Simulation summary

tetragonal Bi2OS2 (space group P4/nmm) by HSE06+D3 → calculated direct gap E_g^dir 1.21 eV, calculated E_g (with SOC) 0.59 eV, calculated density 7.94 g/cc, E_compound − E_competing phases 2 meV/atom [lab value: optical gap = 0.99 eV (from a Tauc plot that assumes a direct transition, at an unstated temperature, by diffuse reflectance, on a powder)]
eulytite (Bi4Si3O12) by r²SCAN → calculated direct gap E_g^dir 4.63 eV [lab value: optical gap = 4.35 eV (single crystal, transmission cut-off wavelength)]
orthorhombic Sr6PbGeO2 (space group Pmc2_1) by r²SCAN → calculated direct gap E_g^dir 0.19 eV
trigonal BaIn2SiSeS5 (space group P3_1) by HSE06+D3 → calculated direct gap E_g^dir 3.11 eV, calculated density 4.29 g/cc
triclinic InSe3 (space group P1) by r2SCAN+rVV10 → calculated direct gap E_g^dir 0.98 eV
orthorhombic LiZnN (space group Pnma) by HSE06 → calculated direct gap E_g^dir 1.95 eV [lab value: LiZnN (F-43m): band gap = 1.98 eV (photoacoustic spectroscopy)]
monoclinic Lu2MoO6 (space group C2/c) by HSE06 → calculated direct gap E_g^dir 3.19 eV, calculated E_g (with SOC) 3.18 eV
rhombohedral Pb4Ho3LuO14 (space group R-3m) by HSE06 (remark: 4f levels left out) → calculated direct gap E_g^dir 2.24 eV, calculated E_g (with SOC) 2.21 eV
cubic Na8Al6Si6O24S (space group P23) by HSE06 → calculated direct gap E_g^dir 4.28 eV
ZnGeP2 (space group I-4) by HSE06 → calculated direct gap E_g^dir 1.52 eV, calculated E_g (with SOC) 1.21 eV [lab value: ZnGeP2 (I-42d): smallest direct gap = 2.39 eV (300 K, reflectance spectra); ZnGeP2 (chalcopyrite, I-42d): band gap = 2.2 eV (298 K)]
Hg(HF2)F·H2O (space group P21/m) by r2SCAN+rVV10 → calculated direct gap E_g^dir 3.03 eV
trigonal Li3CuAl2O4F2 (space group P-3m1) by HSE06 → calculated direct gap E_g^dir 4.18 eV